BaSnN$_2$ (I$\bar{4}$2d)
functional: r2SCANh
computed E$_{gap}$: 2.60 eV

hexagonal magnesium diboride, -1.5% [11$\bar{2}$0] uniaxial strain
functional: PBEsol
computed E$_{gap}$: 0.00 eV
measured: unstrained MgB2 (P6/mmm): band gap 0 eV (a metal, no gap)

Sr$_4$GeS$_5$ (I4), at p = 2 GPa
functional: HSE06
computed E$_{gap}$: 3.02 eV

CdZnIn$_4$O$_8$ (R3m), biaxial ε$_∥$ = -0.8%, (0001) plane
functional: r2SCAN
computed E$_{gap}$: 1.00 eV

Zr$_3$S$_4$Te$_2$ (P$\bar{3}$m1), at p = 1.5 GPa
functional: r2SCAN+rVV10
computed E$_{gap}$: 0.00 eV

anhydrous sodium sulfate (I$\bar{4}$2m)
functional: r2SCAN0+SOC
computed E$_{gap}$: 7.82 eV

MgBi$_4$O$_8$ (P$\bar{1}$)
functional: HSE06
computed E$_{gap}$: 1.98 eV

α-platinum(IV) oxide (P$\bar{3}$m1)
functional: HSE06+D3(BJ)
computed E$_{gap}$: 3.10 eV
measured: PtO2 (P-3m1): band gap 1.3 eV (film, optical)

BaCu$_2$O$_2$ (I4$_1$/amd), [001]–[100] shear strain: +4.5%
functional: r2SCAN+D3(BJ)
computed E$_{gap}$: 1.57 eV

Rb$_2$NaRhBr$_6$ (P$\bar{3}$m1)
functional: DD-r2SCANH
computed E$_{gap}$: 4.52 eV

Cu$_2$Au$_2$Ag (C2/c), +1.5% biaxial strain in (001), no Poisson relaxation
functional: r2SCAN+SOC
computed E$_{gap}$: 0.00 eV

Hf$_4$Ir$_4$BiSb$_3$ (P$\bar{4}$3m)
functional: r2SCANh
computed E$_{gap}$: 1.44 eV

MoWO$_3$ (R3c)
functional: vdW-DF3-opt1
computed E$_{gap}$: 0.00 eV

CsKPdICl$_3$ (Pm)
functional: HISS
computed E$_{gap}$: 2.90 eV

CdSe (P42/mnm)
functional: PBE0
computed E$_{gap}$: 2.32 eV
measured: CdSe (phase not stated): band gap 1.74 eV (direct, approximate)

Sr$_2$TiNbO$_6$ (I4/m), +2% [110] uniaxial strain
functional: PBEsol
computed E$_{gap}$: 0.00 eV

Th$_2$NSbO (P3m1)
functional: HSE06
computed E$_{gap}$: 0.24 eV

YB (P2$_1$/m)
functional: WC
computed E$_{gap}$: 0.00 eV

HgMg$_3$STe$_3$ (C2), using the HgMn$_3$STe$_3$ cell parameters
functional: PBEsol+U
computed E$_{gap}$: 0.67 eV

Mg$_4$Au$_4$Al$_3$Ga (P$\bar{4}$3m)
functional: HSE06
computed E$_{gap}$: 0.00 eV

Ba$_3$Sr$_3$As$_2$PBr$_3$ (Cm)
functional: HSE06
computed E$_{gap}$: 2.05 eV

Be$_3$CdTe$_4$ (Cm)
functional: HSE06
computed E$_{gap}$: 2.53 eV

CoCuPt$_8$ (Cmmm)
functional: PBEsol
computed E$_{gap}$: 0.00 eV

Ge2Si3C2 (R3m), at 2 GPa
functional: HSE06
computed E$_{gap}$: 0.00 eV

lutetium orthophosphate (P4/nbm)
functional: AM05
computed E$_{gap}$: 4.45 eV
measured: LuPO4 (I41/amd): band gap 8.27 eV (approximate)

Ruddlesden-Popper Ba2ZrO4 (I4/mmm)
functional: LMBJ
computed E$_{gap}$: 4.08 eV

Ta$_3$AlC$_2$ MAX phase, +1.5% [1$\bar{1}$00] uniaxial strain
functional: HSE06
computed E$_{gap}$: 0.00 eV

digallium pentatelluride (I4/m), biaxial ε$_∥$ = -1.2%, (001) plane
functional: MS2
computed E$_{gap}$: 1.12 eV
measured: Ga2Te5 (I4/m): smallest direct gap 1.36 eV (film, optical absorption corrected for scattering)

Sr$_2$CaMg$_6$N$_6$ (P$\bar{3}$1m)
functional: M06
computed E$_{gap}$: 3.71 eV

Ti$_3$S$_2$Se$_2$Te$_2$ (P3m1)
functional: rev-vdW-DF2
computed E$_{gap}$: 0.00 eV

Ca$_2$SiGeO$_6$ (Pmc2$_1$)
functional: evGW@r2SCAN
computed E$_{gap}$: 7.23 eV

In$_3$AlNSb$_3$ (Amm2), [010]–[001] shear strain: +1.5%
functional: r2SCAN+D3(BJ)
computed E$_{gap}$: 0.00 eV